We ran r²SCAN+rVV10 on CsKPb2O3 (C2) and found that its calculated smallest direct gap is 2.036 eV. When SnO2 (Pbcn) is measured, the band gap is 3.74 eV (film, optical transmission). We ran TASK on columbite-type SnO2 (biaxially strained by +2.4% in the (001) plane, cell otherwise fixed) and found that its calculated smallest direct gap is 2.480 eV. When TiPtSi (F-43m) (+2% biaxial strain in the (110) plane) is calculated with DD-RSH-CAM, the calculated smallest direct gap is 2.201 eV. We ran HSE06+D3(BJ) on monoclinic Sr2H4SeS3 (Cm, no. 8) (-2% uniaxial deformation along [001]) and found that its calculated smallest direct gap is 4.429 eV, its energy relative to the unstrained cell is 0.546 meV/atom and its uniaxial stress, positive in tension is -0.380 GPa. When tetragonal BeCdSe2 (P-4m2, no. 115) is calculated with PBEsol+D3(BJ), the calculated smallest direct gap is 1.384 eV. When tetragonal Sc2SiO5 (I4_1/amd, no. 141) is calculated with HISS+SOC, the calculated smallest direct gap is 5.575 eV. Experimentally, unstrained Cu2ZnSnSe4 (I-4) has a band gap of 1.0 eV (direct). When stannite Cu2ZnSnSe4 (-1.6% uniaxial deformation along [110]) is calculated with HISS, the calculated smallest direct gap is 1.201 eV, the energy relative to the unstrained cell is 1.696 meV/atom and the uniaxial stress, positive in tension is -1.440 GPa. When orthorhombic SnSi9 (Imm2, no. 44) is calculated with GGA-PBEsol (remark: doubtful: the gap is so narrow that the bands may be crossed or inverted), the calculated smallest direct gap is 0.193 eV. When SrTiO3 (I4/mcm) is measured, the band gap is 3.26 eV (perovskite, single crystal, 3 K, optical absorption). We ran HSE06 hybrid DFT on antiferrodistortive SrTiO3 and found that its calculated smallest direct gap is 3.386 eV. When MgSiO3 (enstatite, Pbca) at ambient pressure is measured, the band gap is 8.8 eV (300 K, normal-incidence specular reflectance). We ran mBJ on high-pressure clinoenstatite (MgSiO3) (under an applied pressure of 4 GPa) and found that its calculated smallest direct gap is 7.078 eV. We ran HISS+SOC on trigonal Hf2Ru3Sn (P-3m1, no. 164) and found that its calculated smallest direct gap is 1.392 eV. We ran GGA-PBEsol on triclinic HgTlAlSeTe3 (P1, no. 1) and found that its calculated smallest direct gap is 0.265 eV. When cubic CsTaO3 (Pm-3m, no. 221) is calculated with r²SCAN50, the calculated smallest direct gap is 6.052 eV. When trigonal Al3P2As (P3m1, no. 156) is calculated with HSE06 hybrid DFT, the calculated smallest direct gap is 3.275 eV and the hole mass (harmonic mean over directions) is 0.322 m_e. We ran PBE0 on trigonal CsLaS2O8 (P-3m1, no. 164) and found that its calculated smallest direct gap is 7.573 eV. We ran CAM-B3LYP on trigonal InGeAsS (P3m1, no. 156) and found that its calculated smallest direct gap is 3.486 eV. We ran N12 on tetragonal Ga2AlAs3 (I-4m2, no. 119) ((001) biaxial strain, ε = +2%) and found that its calculated smallest direct gap is 0.650 eV. We ran GGA-PBEsol on cubic Li3SeH (Pm-3m, no. 221) and found that its calculated smallest direct gap is 4.037 eV. When Fr2PbCl4 (I4/mmm) is calculated with HSE06 hybrid DFT, the calculated smallest direct gap is 3.451 eV. Experiment gives unstrained ZnS (sphalerite, F-43m) a band gap of 3.54 eV (298 K). We ran HSEsol on sphalerite (ZnS) ((111) biaxial strain, ε = -3%) and found that its calculated smallest direct gap is 3.248 eV. We ran HSE06 hybrid DFT on MgLa2SnO6 (R-3) (+0.8% uniaxial strain along [0001]) and found that its calculated smallest direct gap is 6.165 eV, its energy relative to the unstrained cell is 0.538 meV/atom and its uniaxial stress, positive in tension is 1.675 GPa. When SiS2 (C2221) is calculated with evGW0@r²SCAN, the calculated smallest direct gap is 4.565 eV. We ran MS-B86bl on RbAgCl2 (P4/nmm) and found that its calculated smallest direct gap is 2.793 eV. We ran r2SCAN meta-GGA on monoclinic MgCd2HgTe4 (Pm, no. 6) (under an applied pressure of 2 GPa) and found that its calculated smallest direct gap is 1.027 eV.